AlInO3 (R3c)
functional: DFT (PBE)
electron band mass: 0.30 m_0

monoclinic InSe, 2D form, 4 layers
functional: HSE06@PBE
electron affinity (EA): 3.86 eV
measured: InSe (layered, R3m): electron affinity 4.45 eV (few layers)

Sn₂Mg₂As₃ (No. 160), (11-20) face, 6.1 Å film
functional: DFT (LDA)
remark: doubtful: it includes the strain energy of another functional's geometry
surface energy per unit area: 0.62 J m⁻²

PdCo, (100) surface slab, about 8 Å thick ({110} on the underlying cubic axes), with Cu for the outermost Pd
functional: DFT (PBEsol)
D(E) averaged from about 0.2 eV below to about 0.2 eV above E_F: 1.092 states/eV per atom
spin polarisation in the vicinity of the Fermi level: -71.24 %
highest spin moment of any atom: 1.996 Bohr magnetons

W₂GeSi₃ (No. 38), (010) face, 4.6 Å film
functional: DFT (PBEsol)
remark: doubtful
D(E) averaged from about 0.2 eV below to about 0.2 eV above E_F: 0.786 states/eV per atom

GeSi2C2Sn (P3m1), (11-20) surface, 3.5 Å film
functional: DFT (r2SCAN)
ionization potential: 5.22 eV

scheelite HfGeO₄, neutral Hf on the Ge site, 24-atom cell
functional: HSE06@PBE
computed maximum bandgap in the neighbourhood of the Fermi energy: 6.116 eV
computed energy separation between the highest filled and lowest empty states: 6.116 eV

B2 WTa, (110) face, 11.5 Å film
functional: DFT (r2SCAN)
D(E) averaged from about 0.2 eV below to about 0.2 eV above E_F: 0.776 states/eV per atom

TaTiW2 (P2/m), Bi substituting for W, 25% Bi
functional: DFT (PBE)
D(E) averaged from about 0.4 eV below to about 0.4 eV above E_F: 0.828 states/eV per atom

MgSrO₂ (No. 62)
functional: RPBE
computed lowest direct bandgap: 3.643 eV

Sb2SSeTe (R3m), sheet, 2 layers
functional: hybrid DFT (HSE06)
computed lowest direct bandgap: 0.555 eV

Al₅Mo (No. 182), (10-10) face, 4.2 Å film
functional: DFT (LDA)
remark: doubtful: it includes the strain energy of another functional's geometry
surface energy per unit area: 2.11 J m⁻²

Sr₄BaO₅ (No. 71)
functional: DFT (PBEsol)
unit cell dimension a: 3.673 Å
b-axis lattice constant: 5.213 Å
length of lattice vector c: 18.46 Å

Ta3WN4 (Imm2), (100) surface, 7.3 Å film
functional: DFT (r2SCAN)
D(E) averaged from about 0.2 eV below to about 0.2 eV above E_F: 0.489 states/eV per atom

Fe₃Si (No. 225), (110) face, 3.9 Å film
functional: WC
magnetic moment: 1.69 μB/atom

GaAl3O6 (R3), Zn substituting for Ga, 1 in 4
functional: DFT (PBEsol)
net spin magnetisation per cell: 1 Bohr magnetons
highest spin moment of any atom: 0.112 Bohr magnetons

ZnMgO₂ (No. 166), neutral vacant O site (next to 6 Mg), 32-atom cell, from the pure elements
functional: r2SCAN+D3(BJ)
remark: doubtful: it includes the strain energy of another functional's geometry
formation energy E_f: 7.43 eV

PdNi (No. 164), (10-10) face, 9.3 Å film
functional: DFT (PBE)
magnetic moment: 0.51 μB/atom

AlTh₂ (No. 140), (101) face, 6.7 Å film
functional: DFT (PBEsol)
work function: 3.31 eV

MgO (No. 166), under -2.4% of biaxial strain in the (111) plane
functional: DFT (PBE)
unit cell dimension a: 2.931 Å
length of lattice vector c: 7.415 Å

SnSiO₄ (No. 65), Ga incorporated on the Sn sublattice, 1 in 4
functional: DFT (PBEsol)
substitutional energy: 0.61 eV

Ti₄LaPb₂NaO₁₂ (No. 111)
functional: MACE-MPA-0 (machine-learned potential)
V/N: 12.2 A^3/atom

Ni3Fe (I4/mmm), (100) surface, 5.2 Å film
functional: DFT (PBEsol)
mean nearest-neighbour distance: 2.423 Å
film thickness measured between the outermost atomic centers: 3.470 Å
shortest interatomic distance: 2.417 Å

MgH₄ZnO₄ (No. 10)
functional: DFT (LDA)
heat of formation: -1.80 eV atom⁻¹